| Formula | Symmetry | Case | Method | Formation energy per atom [eV per atom] | measured |
|---|---|---|---|---|---|
| hexagonal EuPdCu4 | No. 187 | - | r2SCAN | -0.24 | - |
| hexagonal NaCuSe | No. 194 | - | r2SCAN | -0.73 | - |
| orthorhombic Ir4Cd2B3 | No. 25 | - | r2SCAN+rVV10 | -0.22 | - |
| tetragonal BaBr2·2H2O | No. 129 | - | r2SCAN | -1.52 | BaBr2(H2O)2 (monoclinic, C2/c): formation enthalpy = -1365 kJ/mol (298 K) |
| hexagonal Th2Os2I | No. 187 | - | PBE | -0.46 | - |
| tetragonal HoIrSi3 | No. 107 | - | r2SCAN | -0.81 | - |
| CoNiGa2 | Fm-3m | - | r2SCAN | -0.28 | - |
| tetragonal Cs2CdCl4 | No. 139 | - | LDA | -1.84 | formation enthalpy = -1326 kJ/mol (powder, 298.1 K, solution calorimetry) |
| Na2WO4 | Fddd | - | r2SCAN | -2.29 | Na2WO4 (Fd-3m): formation enthalpy = -369 kcal/mol (298 K) |
| Sr2ClF3 | P-3m1 | - | r2SCAN | -3.87 | - |
| hexagonal Cs2S2O6 | No. 186 | - | r2SCAN | -1.78 | - |
| rhombohedral AgBiSbTe4 | No. 160 | - | r2SCAN+D4 | -0.08 | - |
| tetragonal UCo2Ge2 | No. 139 | - | r2SCAN | -0.41 | - |
| hexagonal RhSi | No. 194 | - | r2SCAN | -0.66 | RhSi (P213): formation enthalpy = -122.17 kJ/mol |
| Tb5Al4C6H2 | R-3m | - | r2SCAN | -0.52 | - |
| tetragonal Co4Zn3Ge3 | No. 139 | - | r2SCAN | -0.04 | - |
| monoclinic K5LiSc6Cl12F12 | No. 4 | - | r2SCAN | -3.19 | - |
| BaCaSiS4 | Pnma | - | r2SCAN | -1.78 | - |
| orthorhombic ThRhC2 | No. 38 | - | PBEsol | -0.33 | - |
| rhombohedral Mg7Ga4B12 | No. 160 | no spin | r2SCAN | -0.12 | - |
| orthorhombic K2Zr11NbTe8 | No. 65 | - | r2SCAN | -0.85 | - |
| rhombohedral AlSbO4 | No. 155 | - | r2SCAN+rVV10 | -1.97 | - |
| rhombohedral Li2Ca3Rh7 | No. 166 | - | r2SCAN | -0.32 | - |
| AcS | P-6m2 | - | r2SCAN+rVV10 | -2.15 | - |